DFT results

trigonal CdMgTe2 (space group P3m1, #156) was studied in PBE (remark: without LO-TO splitting), where its ω_max(Γ) equals 235 cm^-1.

MgNiCr4O8 (space group F-43m) was studied in rigid-ion Morse (force field) (remark: without LO-TO splitting), where its ω_max(Γ) equals 839 cm^-1.

Within PET-OMat-S (machine-learned potential), orthorhombic K4AgCl5 (space group Immm, #71) (remark: without LO-TO splitting) is found to have an ω_max(Γ) of 181 cm^-1.

Within PBEsol, trigonal In3AlGa2P6 (space group P31m, #157) (biaxial ε_∥ = -1%, (0001) plane) (remark: without LO-TO splitting) is found to have an ω_max(Γ) of 414 cm^-1.

HgZn4S5 (space group R3m) was studied in Stillinger-Weber (force field) (remark: without LO-TO splitting), where its ω_max(Γ) equals 463 cm^-1.

orthorhombic SnSi4C5 (space group Imm2, #44) was studied in GFN1-xTB (tight binding) (remark: without LO-TO splitting), where its ω_max(Γ) equals 871 cm^-1.

rhombohedral strontium titanium trioxide (space group R3m, #160) was studied in PBEsol (remark: without LO-TO splitting), where its ω_max(Γ) equals 544 cm^-1. Measurements on SrTiO3 (cubic perovskite, Pm-3m) find a highest zone-centre phonon of 546.1 cm⁻¹ (single crystal, 300 K, FTIR reflectivity).

CsCl-type RuGa was studied in MACE-MPA-0 (machine-learned potential) (remark: without LO-TO splitting), where its ω_max(Γ) equals 179 cm^-1.